DFT results

compound & space group & case & method & remark & calculated band gap [eV] & experimental value \\
\hline
Gd2 O7 Si2 & C2/m, monoclinic & at 5 GPa & HSE06 hybrid DFT & - & 6.39 & - \\
Mg4 Rb1 Sb3 & P4/mmm, tetragonal & at 2 GPa & rSCAN & - & 0.94 & - \\
Ni2 Pt7 & P3̄1m, trigonal & at 7.5 GPa & r2SCAN meta-GGA & - & 0.00 & - \\
Cd4 S1 Se1 Te2 & I4̄2m, tetragonal & - & HSE06 hybrid DFT & - & 1.34 & - \\
Li2 O3 Zr1 & Cmmm, orthorhombic & - & r2SCAN meta-GGA & doubtful: the cell isn't fully relaxed & 4.06 & Li2 O3 Zr1 (C2/c): smallest direct gap = 5.5 eV (powder, UV-vis diffuse reflectance) \\
Li1 O6 Ru1 Sb2 & R3, rhombohedral & on the lattice of LiRuBi2O6 & HSE06 hybrid DFT & doubtful: a missing or small moment may come from starting with too little spin, or none & 0.00 & - \\
Al1 Mo1 & Cm, monoclinic & - & HSE06 hybrid DFT & - & 0.00 & - \\
Al4 Rh1 Si2 Sr1 & P4/mmm, tetragonal & - & DFT (PBEsol) & - & 0.00 & - \\
Cd3 Hf2 In6 La1 & C2/m, monoclinic & on the lattice of LaHf2Zn3In6 & AM05 & - & 0.00 & - \\
SnSi7 & I-42m & - & HSE03 & - & 0.87 & - \\
Ge1 Mg2 O4 & Imma, orthorhombic & on the lattice of Mg2SiO4 & B3PW91 & - & 5.58 & Ge1 Mg2 O4 (spinel, Fd-3m): optical gap = 5.1 eV (film, spectroscopic ellipsometry) \\
Au1 Cu3 & P6₃/mmc, hexagonal & - & HSEsol & - & 0.00 & Au1 Cu3 (phase not stated): band gap = 0 eV (metallic, no gap) \\
Cd5 O1 Se4 & I4̄m2, tetragonal & - & DFT (PBEsol) & - & 0.25 & - \\
CaNi2SiAs & I4mm & - & HSE06 hybrid DFT & - & 0.00 & - \\
CdZn5S5Se & P3m1 & - & HSE06 hybrid DFT & - & 2.37 & - \\
Ga2 Te5 & I4/m, tetragonal & +2.4% uniaxial strain along [001], other dimensions held & HSE06 hybrid DFT & - & 1.64 & Ga2 Te5 (I4/m): smallest direct gap = 1.36 eV (film, optical absorption corrected for scattering) \\
Ga2 N4 Si1 Zn1 & I4̄2m, tetragonal & on the lattice of ZnIn2SiN4 & HSE06 hybrid DFT & - & 2.58 & - \\
NiAlGa & Amm2 & - & HSE12s & - & 0.00 & - \\
InGa5Sb6 & P3m1 & -2% biaxial strain in the (10-10) plane & HSE06 hybrid DFT & - & 0.21 & - \\
K2 Mg3 P4 Si1 & C222, orthorhombic & - & HSE06 hybrid DFT & - & 1.99 & - \\
Sr4GeTeI2 & P2/m & -3% uniaxial strain along [100] & HISS & - & 0.81 & - \\
Ta2WNb2 & I4mm & - & HSE06 hybrid DFT & - & 0.00 & - \\
Rb2NaInF6 & I4/m & +1.2% biaxial strain in the (110) plane & DFT-LDA & - & 5.23 & - \\
Br4 Cd1 K2 & C2/m, monoclinic & - & r2SCAN meta-GGA & - & 3.40 & - \\
Ag2 C4 K1 N4 Na1 & P2/m, monoclinic & - & DFT (PBEsol) & - & 2.87 & - \\
C5 Si4 Ta1 & Cm, monoclinic & - & HSE06 hybrid DFT & - & 0.00 & - \\
Cu1 Ni1 Sn1 & P4₂/mmc, tetragonal & - & DFT (PBEsol) & - & 0.00 & - \\
Ba1 Cu2 Hf1 Se4 & I222, orthorhombic & - & HSE06 hybrid DFT & - & 2.16 & - \\
Ba4 Cl5 Sb1 & Immm, orthorhombic & - & BLYP & - & 1.63 & - \\
ScSbSeTe2 & C2/m & - & HSE06+D3(BJ) & - & 0.98 & - \\
Ga2 Se6 Zn3 & R3, rhombohedral & +2% uniaxial strain along [0001], other dimensions held & DFT (PBEsol) & - & 1.13 & - \\
Ag2CdVTe4 & I-42m & -1% uniaxial strain along [001] & HSE06 hybrid DFT & - & 0.00 & - \\